[EAM (force field)] Ag3 Cu1 (11-20) surface (space group P-6m2, #187), t_film = 8.4 Å: surface formation energy = 1.02 J/m^2
[r2SCAN0] Ca2 K1 Rb1 Sb2 (space group P4mm, #99): theoretical largest eigenvalue gap in the neighborhood of the Fermi level = 3.027 eV, theoretical occupied-unoccupied gap = 3.027 eV
[DFT-HSE06] Br2 Lu1 S2 Sc1, Br-site Te (Te_Br) (next to 2 Lu) in a sheet, site fraction 1/12: substitution energy = 2.70 eV
[DFT-PBEsol] wolframite indium tantalate: mean atomic volume = 12.0 A^3/atom [expt.: volume = 11.98 Å³/atom (diffraction)]
[PET-OMat-S (machine-learned potential)] Ga2 Ge1 Sn1 Y3 (space group Cm, #8): compression modulus = 68 GPa
[DFT-PBEsol] Co1 Pd1 Sb2 (10-10) surface (space group P-3m1, #164), t_film = 17.1 Å: density of electronic states g(E) within roughly 0.2 eV on either side of the Fermi level = 0.632 states/eV per atom
[DFT-HSE06] Al1 In2 Sb3 (010) surface (space group Cm, #8), t_film = 8.6 Å: workfunction = 4.36 eV
[PET-OMat-S (machine-learned potential)] Ag3 Al3 Cu2 (space group P3m1, #156), neutral Cu on the Al site (Cu_Al) (next to 3 Ag and 9 Al), 32-atom supercell, referenced to the pure elements: ΔEf = -0.17 eV
[DFT-PBEsol] Al2 Ir1 La1 (space group R3m, #160), Al-site In (In_Al) (site 2 of 2), site fraction 1/16: density of electronic states g(E) within roughly 0.4 eV on either side of the Fermi level = 0.668 states/eV per atom
[HSE06+D3(BJ)] Ga1 Sn1 Te1 (space group R-3m, #166), atomically thin sheet, 1 ML (remark: doubtful: it includes the strain energy of another functional's geometry): formation energy per atom = -0.11 eV/atom
[PET-OMat-S (machine-learned potential)] Co1 Fe2 Mn6 (space group Immm, #71): formation energy per atom = 0.07 eV/atom
[r2SCAN+rVV10] pseudobrookite magnesium dititanate, Ti-site Cd (Cd_Ti), site fraction 1/12: cell spin magnetic moment = 2 μ_B, maximum spin magnetic moment on a single atom = 0.560 μ_B
[DFT-HSE06] Pt5Ni, (010) film, about 12 Å thick, with Cu for the outermost Pt: magnetic moment = 0.33 Bohr magnetons per atom
[DFT-r2SCAN] Mn2FePtNi2 (space group P4mm): theoretical band-gap energy = 0.00 eV
[DFT-HSE06] Pb1 Rh1 Sn1 (space group Ima2, #46): mean atomic volume = 20.6 A^3/atom
[DFT-r2SCAN] ordered Al₀.₂₅In₀.₇₅O (space group Amm2, #38): average bond length from Al to its 4 closest atoms = 1.887 Å
[DFT (LDA)] Al4 Ge2 Mg2 Rh1 (space group C2/m, #12), neutral interstitial Rh (Rhᵢ), 36-atom supercell: density of electronic states g(E) within roughly 0.4 eV on either side of the Fermi level = 0.231 states/eV per atom
[DFT-HSE06] Rh2 Ta3 V3 (space group R32, #155), neutral Rh vacancy defect (Va_Rh), 32-atom supercell, referenced to the pure elements (remark: doubtful: it includes the strain energy of another functional's geometry): ΔEf = 5.80 eV
[vdW-DF3-opt2] O1 Zr2 (001) surface (space group P4₂/mnm, #136), t_film = 4.9 Å: workfunction = 3.57 eV
[DFT-HSE06] Cu1 Ge1 Sc1 (10-10) surface (space group P-62m, #189), t_film = 16.7 Å (remark: doubtful: it includes the strain energy of another functional's geometry): surface formation energy = 1.77 J/m^2
[DFT-HSE06] C3 Si7 (space group Cm, #8), Si-site Bi (Bi_Si) (site 4 of 7), site fraction 1/21: density of electronic states g(E) within roughly 0.4 eV on either side of the Fermi level = 0.107 states/eV per atom
[SCAN+rVV10] dinickel germanide (Ni₂Ge) (space group P-62m, #189), Ge-site As (As_Ge) (site 1 of 2), site fraction 1/9 (remark: doubtful: it includes the strain energy of another functional's geometry): substitution energy = 0.06 eV
[PET-OMat-S+D3(BJ) (machine-learned potential)] Br3 Cl1 I4 Zr4 (space group P1, #1): compression modulus = 28 GPa
[DFT-r2SCAN] HfTaSi2C4 (space group P3m1), (11-20) surface, 6.5 Å film: electron affinity = 3.18 eV
[HSE06+D3(BJ)] ordered InSe₀.₇₅S₀.₂₅ (space group Pmm2, #25), In-site Si (Si_In) (site 4 of 4), site fraction 1/16: theoretical occupied-unoccupied gap = 0.000 eV
[DFT-HSE06] KYIn2Cl6 (space group R3): theoretical largest eigenvalue gap in the neighborhood of the Fermi level = 4.679 eV, theoretical occupied-unoccupied gap = 4.679 eV
[HSEsol] Ir2 Sr1 Zn1 (space group R-3m, #166), Ir-site Fe (Fe_Ir), site fraction 1/16: density of electronic states g(E) within roughly 0.4 eV on either side of the Fermi level = 0.378 states/eV per atom, degree of spin polarisation around EF = 4.87 %, cell spin magnetic moment = 1.539 μ_B, maximum spin magnetic moment on a single atom = 3.074 μ_B
[DFT-r2SCAN] In1 Mg2 Rh3 (space group P4/mmm, #123): a-axis lattice constant = 3.140 Å, cell length c = 9.335 Å
[DFT-r2SCAN] Mg3 N8 Ta3 Ti1 (space group R-3m, #166): density of electronic states g(E) within roughly 0.4 eV on either side of the Fermi level = 0.167 states/eV per atom
[DFT-PBEsol] Ag1 Cu2 S4 Ti1 (space group I-42m, #121): density of electronic states g(E) within roughly 0.4 eV on either side of the Fermi level = 0.628 states/eV per atom
[DFT-r2SCAN] BaSrSeTe (space group R3m), (11-20) surface, 7.0 Å film: mean NN distance = 3.179 Å, slab thickness between the outermost nuclei = 5.038 Å, shortest interatomic distance = 3.076 Å
[DFT-PBEsol] Cd3SSe2 (space group Cc), As substituting for S, 1 in 6: substitution energy = 2.26 eV